Calculated properties

rhombohedral Ni3(O2)4 (R-3), (01-12) surface | r²SCAN | work function: 6.22 eV
tetragonal Cd3BeTe4 (I-42m) | G₀W₀@r2SCAN | calculated band gap by G0W0: 2.36 eV
GdCdPb2 (P4/mmm) | r²SCAN | largest atomic moment: 7.26 μB | magnetisation: 0.00 T | size of the spin polarisation at Fermi level: 0.00 % | lead of parallel spins over the best other order: -49 meV per magnetic atom
Si2Se (Cmcm), interstitial P | the study of a defect (r2SCAN+rVV10, against HSE06's band edges) | defect's formation energy in mid-gap, under the growth that favours it: 2.51 eV | interstitial's formation energy in mid-gap, from its element: 2.17 eV
Sr3PdAs2 (Pnma), interstitial Cu | the study of a defect (r2SCAN+rVV10, against HSE06's band edges) | defect's formation energy in mid-gap, under the growth that favours it: 1.20 eV | interstitial's formation energy in mid-gap, from its element: 1.18 eV
Ca2Zr7O16 (R-3) | HSE | calculated band gap: 5.49 eV
orthorhombic CaMnO3 (Pnma), (001) surface | r2SCAN+U | surface energy: 1.40 J/m²
hexagonal BaGa(BO3)F2 (P6_3/m) | r2SCAN+U, at the ground state's structure | estimated depth of Ce³⁺'s 5d level below the conduction band: 0.89 eV
triclinic CrV(P2O7)2 (P1) | r2SCAN+U+rVV10 | volume: 12.4 Å³ per atom
orthorhombic Ni5MnO4(BO3)2 (Pnma) | r2SCAN+U | bulk modulus: 190 GPa
BaY2CoO5 (Pnma) | HSE | volume: 13.7 Å³ per atom; vs experimental value: volume = 13.78 Å³/atom (diffraction)
Ta3Tc (P4/mmm) | r²SCAN | elongation of the equilibrium shape: 1 | flatness of the equilibrium shape: 1 | mean surface energy of the equilibrium shape: 3.02 J/m² | formation energy of a 5 nm particle: 0.082 eV per atom | sphericity of the equilibrium shape: 0.96
hexagonal ThAl2 (P6/mmm), (10-11) surface | r²SCAN | surface energy: 1.34 J/m²
monoclinic Cd2Ge2As3P (C2), (110) surface | r²SCAN | surface energy: 0.70 J/m²
monoclinic AgCu15Mo8O32 (C2) | r2SCANh | calculated band gap: 2.21 eV
rhombohedral ordered Bi2Te2.5S0.5 (R-3m) | HSE06 with spin-orbit coupling | calculated band gap: 0.18 eV
TiW (Cmmm), (111) surface | BEEF-vdW, on RPBE's structures | adsorption energy of O by BEEF-vdW: -2.49 eV | adsorption energy of N by BEEF-vdW: -2.58 eV | adsorption energy of N less that of O by BEEF-vdW: -0.08 eV
tetragonal Cu3AsTe4 (I-42m) | r2SCAN+rVV10 | magnetic moment: 0.00 μB per atom
CoCrO4 (Cmcm) | r2SCAN+U | formation energy: -1.59 eV per atom
rhombohedral SmAgO2 (R-3m) | HSE06 with spin-orbit coupling where it matters, over all directions (remark: without spin-orbit coupling) | electron effective mass: 0.61 electron masses
Sr2CrO5 (C2/m) | r2SCAN+U | magnetic moment: 0.00 μB per atom
AlSb | HSE | calculated band gap: 1.77 eV; vs experimental value: band gap = 1.6 eV (300 K)
rhombohedral UCo5 (R-3m) | r²SCAN | volume: 13.1 Å³ per atom; vs experimental value: volume = 13.32 Å³/atom (diffraction)
orthorhombic Ti4SnN2 (Cmcm), (130) surface | the study of adsorption in HSE06+D4 (starting from r2SCAN's structures) | adsorption energy of Cl by HSE06+D4: -2.78 eV
Hf2TaSi2 (P4/mbm), (210) surface | r²SCAN | surface energy: 2.67 J/m²
LaHgGa (P-6m2) | r²SCAN | bulk modulus: 66 GPa
Mg2Co3Si (R-3m), (02-21) surface | r²SCAN | surface energy: 1.85 J/m²
trigonal La2CuIn3 (P3m1) | r²SCAN | density: 7.08 g/cm³ | energy above competing phases: 2 meV/atom | cohesive energy: 3.73 eV/atom | states at Fermi level: 0.10 per eV per atom
CaRhBi (Pnma) | r2SCAN+rVV10 | magnetic moment: 0.00 μB per atom
orthorhombic Cs2ZrO3 (Cmcm) | r²SCAN | depth of the self-trapped hole's level: 2.13 eV | hole self-trapping energy: 0.74 eV | depth of the level of a hole self-trapped on O: 2.13 eV
orthorhombic Sc2TiPt3 (Immm) | GGA-PBEsol | bulk modulus: 158 GPa
rhombohedral Ba3Mn2RuO9 (R-3m) | r²SCAN | volume: 13.3 Å³ per atom